{"compound": "Co5Ga6", "space_group": "Immm, no. 71", "system": "+2% strain applied along the [100] axis", "method": "r²SCAN", "remark": "doubtful: the average over energy may be far from the value at the Fermi level itself, and can even change the other way", "electronic DOS in a window of about ±0.4 eV centered on the Fermi energy [states/eV per atom]": 0.472}
{"compound": "Na3TeF", "space_group": "Pm-3m, no. 221", "system": "under biaxial strain of +1.5% in the (001) plane", "method": "revTPSS", "average electron effective mass [m_e]": 0.24}
{"compound": "RbLiCoSe2", "space_group": "I-4m2, no. 119", "system": "using the RbLiCdSe2 cell parameters", "method": "PBEsol+DMFT", "max. long-lived d moment (PM state) [μ_B]": 2.234, "largest unscreened (instantaneous) d-shell local moment [μ_B]": 2.335}
{"compound": "Ca3MgZn2N2Bi2", "space_group": "Pm, no. 6", "method": "r²SCAN", "average Bi-site bond length (2 nearest neighbors) [angstrom]": 2.635}
{"compound": "XeC2O4F2", "space_group": "C2/m", "system": "at 0.5 GPa", "method": "PET-OMat-S+D3(BJ) (machine-learned potential)", "remark": "without LO-TO splitting", "maximum zone-center phonon frequency (no LO-TO splitting) [cm^-1]": 2356}
{"compound": "LiNbO3-type zinc metatitanate", "space_group": "R3c, no. 161", "system": "under uniaxial strain of +3.6% in the [0001] direction, other dimensions fixed", "method": "HSE06", "calculated band gap [eV]": 4.64, "expt.": "unstrained ZnTiO3 (R-3): band gap 3.1 eV"}
{"compound": "Ag6Cu", "space_group": "R-3, no. 148", "method": "r²SCAN", "C33 [GPa]": 170.8, "C44 [GPa]": 24.86, "Poisson's ratio (Voigt–Reuss–Hill average)": 0.382, "longitudinal wave velocity of the polycrystalline aggregate [km/s]": 3.785, "transverse wave speed c_T in a polycrystalline solid [km/s]": 1.657, "Debye temperature from elastic constants [K]": 218.8}
{"compound": "Ni2Cu4SnSb7", "space_group": "Pm, no. 6", "method": "PBEsol", "electronic DOS in a window of about ±0.4 eV centered on the Fermi energy [states/eV per atom]": 0.424}
{"compound": "HgMg3S2Te2", "space_group": "R3m, no. 160", "method": "MACE-MPA-0 (machine-learned potential)", "Hill-averaged shear modulus G_H [GPa]": 14.16, "polycrystalline Young's modulus (Hill) [GPa]": 38.19, "C11 [GPa]": 63.64, "C12 [GPa]": 32.72, "C13 [GPa]": 28.33, "C33 [GPa]": 72.21}
{"compound": "LiNbO3-type magnesium metatitanate", "system": "+1.5% strain applied along the [1-100] axis", "method": "HSE06+BSE", "lowest direct exciton binding energy [eV]": 0.902, "photon energy of the first optically allowed exciton resonance [eV]": 4.492, "refractive index n at 589 nm with electron-hole interaction": 2.291, "expt.": "unstrained MgTiO3 (geikielite (hexagonal), R-3): refractive index 2.19 (mean index)"}
{"compound": "TaPt2Se3Te3", "space_group": "Cm, no. 8", "system": "under 2 GPa", "method": "r²SCAN+D3(BJ)", "electronic DOS in a window of about ±0.2 eV centered on the Fermi energy [states/eV per atom]": 0.466}
{"compound": "Sc2GeSe", "space_group": "Cmcm, no. 63", "method": "PBEsol", "cell volume per atom [Å³/atom]": 19.1}
{"compound": "Zn2TiO4", "space_group": "P4322", "system": "-1.5% biaxial strain in the (001) plane", "method": "HSE06", "calculated band gap [eV]": 4.14, "expt.": "unstrained Zn2TiO4 (cubic inverse spinel, Fd-3m): optical gap 3.56 eV (direct Tauc plot, phase assigned within multiphase powder, diffuse reflectance Tauc plot)"}
{"compound": "Cs2Te3", "space_group": "Cmc21, no. 36", "system": "+2% strain applied along the [100] axis", "method": "r²SCAN", "average electron effective mass [m_e]": 0.42}
{"compound": "Sc3RuCo2Ga3", "space_group": "P-62m, no. 189", "method": "PBEsol", "a-axis length [angstrom]": 7.038, "cell parameter along the c axis [angstrom]": 3.205, "volumetric mass density [g/cm³]": 6.801, "average nearest-neighbor distance [angstrom]": 2.591}
{"compound": "Ti2MnIn", "space_group": "P4/mmm, no. 123", "system": "under 8 GPa", "method": "r²SCAN", "a-axis length [angstrom]": 3.042, "cell parameter along the c axis [angstrom]": 6.548, "volumetric mass density [g/cm³]": 7.277, "average nearest-neighbor distance [angstrom]": 2.629, "shortest center-to-vertex distance in the Ti coordination polyhedron [angstrom]": 2.546, "longest Ti bond length in the first coordination shell [angstrom]": 3.042}
{"compound": "Li2MnSiSe4", "space_group": "I-42m, no. 121", "method": "PBEsol", "maximum spin magnetic moment on a single atom [μ_B]": 4.196}
{"compound": "C5H3IN2O2", "space_group": "P1, no. 1", "system": "under 4 GPa", "method": "HSE06+D3", "calculated lowest direct band-gap energy E_dir [eV]": 2.259, "optical transition energy (median) [eV]": 7.559}
{"compound": "CaMn2Sb2", "space_group": "P-3m1", "system": "+1% biaxial strain in the (0001) plane", "method": "PET-OMat-S (machine-learned potential)", "remark": "not the ground state; doubtful: it relaxed to a cell whose proportions differ from the given one's by over 8%", "cell volume per atom [Å³/atom]": 27.0}
{"compound": "TaW3S4Se4", "space_group": "Imm2, no. 44", "system": "under biaxial strain of -0.8% in the (010) plane", "method": "rVV10", "electronic DOS in a window of about ±0.4 eV centered on the Fermi energy [states/eV per atom]": 0.322, "elastic strain energy [meV atom⁻¹]": 1.891, "average in-plane stress (tensile positive) [GPa]": -1.852}
{"compound": "Cs2RbTl3I6", "space_group": "C2/m", "system": "-2.4% biaxial strain in the (001) plane", "method": "PBEsol", "elastic strain energy [meV atom⁻¹]": 2.076, "average in-plane stress (tensile positive) [GPa]": -0.295}
{"compound": "SrPdZnAs2", "space_group": "I-4m2, no. 119", "method": "r²SCAN", "cell volume per atom [Å³/atom]": 20.6}
{"compound": "InAl3AsSb3", "space_group": "R3m, no. 160", "system": "using the InAl3PSb3 cell parameters", "method": "LDA", "calculated lowest direct band-gap energy E_dir [eV]": 0.536}
{"compound": "Sb4SeS", "space_group": "P-3m1, no. 164", "method": "rVV10", "electronic DOS in a window of about ±0.4 eV centered on the Fermi energy [states/eV per atom]": 0.543}
{"compound": "As2S2Se", "space_group": "R3m, no. 160", "method": "v2-sregTM", "hole effective mass (harmonic mean over directions) [m_e]": 0.485}
{"compound": "gold trichloride", "space_group": "P21/c, no. 14", "system": "+3% shear deformation between [001] and [010]", "method": "GW (G0W0@r²SCAN)", "calculated band gap [eV]": 3.14}
{"compound": "Sr2Mn4Si3Ge", "space_group": "Amm2", "system": "at 2 GPa", "method": "PBEsol", "a-axis length [angstrom]": 5.610, "lattice parameter b [angstrom]": 5.607, "cell parameter along the c axis [angstrom]": 10.70, "volumetric mass density [g/cm³]": 5.444, "average nearest-neighbor distance [angstrom]": 2.497, "shortest center-to-vertex distance in the Si coordination polyhedron [angstrom]": 2.331}
{"compound": "Cu2CaSiSSe3", "space_group": "Cm, no. 8", "method": "PET-OMat-S (machine-learned potential)", "min. optical phonon freq. at Γ (imag. as negative) [cm^-1]": 29.10}
{"compound": "TaVSi6C8", "space_group": "Pm, no. 6", "system": "-1.5% strain applied along the [100] axis", "method": "PBEsol+DMFT", "max. long-lived d moment (PM state) [μ_B]": 0.399, "largest unscreened (instantaneous) d-shell local moment [μ_B]": 1.734, "quasi-particle mass in units of the bare band mass": 1.197}
{"compound": "Fe2CoNiB4", "space_group": "Amm2, no. 38", "system": "under biaxial strain of +0.5% in the (010) plane", "method": "r²SCAN", "total magnetic moment per atom [Bohr magnetons per atom]": 0.23}
{"compound": "cesium hexafluorouranate(V)", "space_group": "R-3, no. 148", "method": "HISS", "calculated band gap [eV]": 6.16}
{"compound": "C2H8MgN2O4S2", "space_group": "P21/c", "system": "at 2 GPa", "method": "rVV10", "cell volume per atom [Å³/atom]": 10.9, "expt.": "C2H8MgN2O4S2 (P21/c) at ambient pressure: volume 12.83 Å³/atom (diffraction)"}